Crystal & Space group & System & Theory & Remark & Highest phonon wavenumber at q = 0 (without LO–TO splitting) [1/cm] & expt. \\
\hline
PbHgSe2 & P3m1, No. 156 & - & PBE+D3 & without LO-TO splitting & 183 & - \\
FeTeSe & Pmn21 & - & PBE & without LO-TO splitting & 277 & - \\
zincblende indium(III) phosphide & - & - & GFN1-xTB (tight binding) & without LO-TO splitting & 333 & highest zone-centre phonon 306.9 cm⁻¹ (zinc blende (B3), confocal micro-Raman) \\
Zn3SSe2 & I-4m2 & -3% uniaxial strain along [001], other dimensions held & Stillinger-Weber (force field) & without LO-TO splitting & 447 & - \\